MnIrBr₆ [C2/m] by HSE06 => theoretical Eg 0.00 eV
ordered ZnSe₀.₈S₀.₂ [I4̄] by G0W0 with spin-orbit coupling => theoretical Eg 2.74 eV; vs measured: ZnSe0.8S0.2 (P63mc): band gap = 2.84 eV (nanostructure, UV-vis absorption edge)
Cs₃B₃Se₁₀ [P1̄] by HSE06 => theoretical Eg 2.74 eV
AgInGeS₄ [I4̄] by r²SCAN+rVV10 => theoretical Eg 1.30 eV
Ag2HgSiS4 [I-42m] by HSE06 => theoretical Eg 1.58 eV
Dy₂TeSe₂ [Immm] by HSE06 (remark: 4f levels left out) => theoretical Eg 2.14 eV
MnVO₃-II by HSE06 => theoretical Eg 0.84 eV
AgGaGeSe4 [I-4] by HSE06 => theoretical Eg 2.20 eV; vs measured: Ag0.5Ga0.5Ge0.5Se2 (alloy, I-42d): band gap = 2.01 eV (UV-Vis diffuse reflectance)